Calculated properties

Compound, Space group, Case, experiment, Method, Remark, Total magnetic moment per atom [Bohr magnetons per atom]
Nb1 O6 Ru1 Sr2, P4/mmm, at 4.5 GPa, -, vdW-DF-C09, doubtful, 0.1
Ni3 Pd1, Pmmn, ferromagnetic, "Ni0.75Pd0.25 (alloy, Fm-3m): saturation moment per atom 0.59 μB", LDA, -, 0.6